In the lab, CuSO4 (Pnma) shows a = 8.39, b = 6.69, c = 4.83 Å (diffraction, on the paper's own axes). When CuSO4 in Pnma is calculated with r²SCAN+D3, the a-axis lattice constant is 8.376 Å, the cell length b is 6.619 Å and the c is 4.842 Å.
We ran PBE0 on Bi₁₂GeO₂₀ in I23, #197 and found that its computed direct gap E_g^dir is 4.74 eV.
Measurements on NaSi3BO8 (P-1) find a bulk modulus of 68.7 GPa (triclinic feldspar, B ordered in T1o, high-pressure powder X-ray diffraction). When NaSi3BO8 in P-1 is calculated with LDA, the bulk modulus K is 76 GPa.
Measurements on BaMnF4 (Cmc21) find a volume of 15.93 Å³/atom (255 K, diffraction). When barium manganese tetrafluoride (BaMnF₄) in Cmc2₁, #36 is calculated with vdW-DF2, the volume per atom is 17.0 Å^3/atom.
In the lab, SrSe (Fm-3m) shows a zone-centre TO phonon of 141 cm⁻¹. We ran r²SCAN+rVV10 on rock-salt strontium monoselenide in Fm3̄m, #225 and found that its ν_TO(Γ) is 140 cm⁻¹.
Measurements on HgGa2Se4 (I-4) find a = 5.693, c = 10.826 Å (X-ray diffraction). We ran AM05 on defect chalcopyrite mercury selenogallate and found that its a-axis lattice constant is 5.780 Å and its c is 10.866 Å.
Experiment gives RbAuCl4 (C2/c) a volume of 29.33 Å³/atom (diffraction). When rubidium tetrachloroaurate(III) (RbAuCl₄) in C2/c, #15 is calculated with r2SCAN, the volume per atom is 29.8 Å^3/atom.
Experiment gives Co2FeGa (Fm-3m) a formation enthalpy of -103.2 kJ/mol (powder, 298 K, high-temperature direct synthesis calorimetry). When Co₂FeGa in Fm3̄m, #225 is calculated with BLYP, the ΔH_f is -0.14 eV per atom.